DFT results

According to HSE06@PBE, rhombohedral Tl3AsSe3 (thallium arsenic selenide) in R3m (+1% biaxial strain in the (10-10) plane) has a calculated Eg^dir of 1.466 eV. As measured, unstrained Tl3AsSe3 (R3m) has a band gap of 1.3 eV.
At the HSE06@PBE level, cubic Na3PS4 (sodium tetrathiophosphate) in I-43m (+4.5% uniaxial strain along [111]) shows a calculated Eg^dir of 3.260 eV. Experimentally, unstrained Na3PS4 (P-421c) has a band gap of 4.05 eV (powder, UV-vis diffuse reflectance).
According to HSE06@PBE, monoclinic Li2TaNbO6 in C2 has a calculated Eg^dir of 5.892 eV.
At the DFT-PBE level, HfSnS4 in Pc shows a calculated Eg^dir of 0.712 eV.
According to DFT-PBE, orthorhombic Si2CO6 in C222 has a calculated Eg^dir of 6.262 eV.
At the DFT-PBEsol level, SnGe2SiO8 in Imm2 shows a calculated Eg^dir of 1.843 eV.
According to HSE06@PBE, trigonal PbHgS2 in P3m1 (on the lattice of PbCdS2) has a calculated Eg^dir of 1.682 eV.
According to HSEsol, monoclinic Al2PAs in Cm has a calculated Eg^dir of 2.364 eV.
At the HSE06@PBE level, monoclinic GeSi5N8 in Pm (-4.5% biaxial strain in the (001) plane, other dimensions held) shows a calculated Eg^dir of 6.107 eV.
At the DFT-HSE06 level, tetragonal GeSi2 in I-4m2 (+1% biaxial strain in the (001) plane) shows a calculated Eg^dir of 1.012 eV.
According to HSE06@PBE, monoclinic MgSnO2 in P21/m has a calculated Eg^dir of 3.204 eV.
According to PBE0@PBE, Ge8S3Se4Te in Pm has a calculated Eg^dir of 1.645 eV.
At the PBE0@PBE level, SiSn in C2/c shows a calculated Eg^dir of 1.482 eV.
According to GW (G₀W₀@PBE), 2H-molybdenum(IV) telluride (at 1 GPa) has a calculated Eg^dir of 1.311 eV. In the lab, MoTe2 (P63/mmc) at ambient pressure shows a smallest direct gap of 1.03 eV (room-temperature photoluminescence).
At the PBE0@PBE level, monoclinic TaNbO5 in P21/m shows a calculated Eg^dir of 5.318 eV.
According to DFT (LDA), hexagonal Na6SbBi in P-6m2 (+2% uniaxial strain along [0001]) (remark: doubtful: the gap is so narrow that the bands may be crossed or inverted) has a calculated Eg^dir of 0.070 eV.
At the HSE06@PBE level, CsKSn2Cl6 in P4/mmm shows a calculated Eg^dir of 1.067 eV.
According to rSCAN, trigonal InGa7Se7S in P3m1 (+1.5% shear strain between [1-100] and [0001]) has a calculated Eg^dir of 1.320 eV.
At the DFT (LDA) level, rhombohedral SnSi4C5 in R3m (+2% biaxial strain in the (10-10) plane, other dimensions held) shows a calculated Eg^dir of 1.998 eV.
At the DFT-HSE06 level, zinc-blende tin monocarbide shows a calculated Eg^dir of 1.447 eV.
At the rev-vdW-DF2 level, Sn3GeO4 in C2/m (at 4.5 GPa) shows a calculated Eg^dir of 1.735 eV.
At the PBE0 level, K3Sb in P63/mmc shows a calculated Eg^dir of 1.501 eV. As measured, it has a band gap of 1.1 eV (hexagonal, Na3As type, n-type).
At the HSE06@PBE level, beta-lithium beryllium silicate (+2.25% uniaxial strain along [010]) shows a calculated Eg^dir of 8.096 eV.
According to GW (G₀W₀@PBE), trigonal CaZn3O4 in P3m1 has a calculated Eg^dir of 2.373 eV.
According to HSEsol, SnHfS3 in Pnma (-1% uniaxial strain along [010]) has a calculated Eg^dir of 1.419 eV.
At the HSE06@PBE level, monoclinic hafnium(IV) oxide in P21/c (-3% uniaxial strain along [001], other dimensions held) shows a calculated Eg^dir of 6.179 eV. In the lab, unstrained HfO2 (monoclinic, P21/c) shows a smallest direct gap of 5.61 eV (powder, 300 K, diffuse reflectance).
According to DFT-r2SCAN, zinc-blende germanium carbide in F-43m has a calculated Eg^dir of 3.756 eV.
According to HSE06@PBE, a two-dimensional crystal of In2SeS (+2.4% biaxial strain in its plane) has a calculated Eg^dir of 2.182 eV.
According to GW (G₀W₀@PBE), tetragonal ZrO2 (zirconium(IV) oxide) in P42/nmc has a calculated Eg^dir of 5.687 eV. As measured, ZrO2 (tetragonal, P42/nmc) has a smallest direct gap of 5.87 eV (film, nanostructure, 5 nm layers in Al2O3 nanolaminate, Al2O3 absorption subtracted, optical transmission and reflection).
At the PBE+U level, tetragonal MgPbO2 in P4mm (at 3 GPa) shows a calculated Eg^dir of 2.253 eV.
At the HSE06@PBE level, monoclinic HfGe2Si3N8 in C2 shows a calculated Eg^dir of 3.365 eV.
According to WC, monoclinic SnSi5 in P21/m (+2% biaxial strain in the (001) plane) has a calculated Eg^dir of 0.271 eV.